Simulation summary

1. TiWO4 (Cmmm, orthorhombic): RPBE electronic DOS in a window of about ±0.2 eV centered on the Fermi energy 0.652 states/eV per atom
2. MoTi3Si3Ge (Pmm2, orthorhombic), ε_biax = +2.4% in the (001) plane: r²SCAN electronic DOS in a window of about ±0.2 eV centered on the Fermi energy 0.519 states/eV per atom
3. AlPtWTi (P4mm, tetragonal): GGA-PBEsol electronic DOS in a window of about ±0.2 eV centered on the Fermi energy 0.766 states/eV per atom, average band velocity magnitude at EF 3.491 10⁵ m/s, intraband plasma frequency ωp (isotropic average) 4.357 eV, ωp (basal plane) 4.995 eV, c-axis Drude plasma frequency 2.656 eV, in-plane ρλ product 8.317 10⁻¹⁶ Ω m²
4. ZrSe2 (I41/amd): rVV10 electronic DOS in a window of about ±0.2 eV centered on the Fermi energy 0.093 states/eV per atom, Hill-averaged shear modulus GH 29.21 GPa, Young's modulus E in the Hill approximation 72.16 GPa, relative total energy (P21/c phase taken as zero) 52.46 meV atom⁻¹, VRH Poisson's ratio 0.235, longitudinal wave velocity of the polycrystalline aggregate 4.067 km/s
5. BiMn (P63/mmc, hexagonal), ε_biax = -1.5% in the (11-20) plane: GGA-PBE electronic DOS in a window of about ±0.2 eV centered on the Fermi energy 0.473 states/eV per atom, average band velocity magnitude at EF 5.216 10⁵ m/s, spin polarization around the Fermi energy -4.09 %, maximum local spin moment 3.649 μB, elastic strain energy 2.118 meV atom⁻¹, average of the two in-plane principal stresses (tension taken as positive) -1.092 GPa [measured: BiMn (P63/mmc): ordered moment 3.9 μB (for Mn, at 5 K, by neutron diffraction, on a single crystal)]
6. Y3Si2Br (P-3m1, trigonal), constrained to the Y3Si2I lattice: GGA-PBEsol electronic DOS in a window of about ±0.2 eV centered on the Fermi energy 0.329 states/eV per atom
7. Sn3C2Ge (I-4m2): GGA-PBEsol (remark: doubtful) electronic DOS in a window of about ±0.2 eV centered on the Fermi energy 0.113 states/eV per atom
8. VZrSi2 (Pmn21, orthorhombic): LDA electronic DOS in a window of about ±0.2 eV centered on the Fermi energy 0.662 states/eV per atom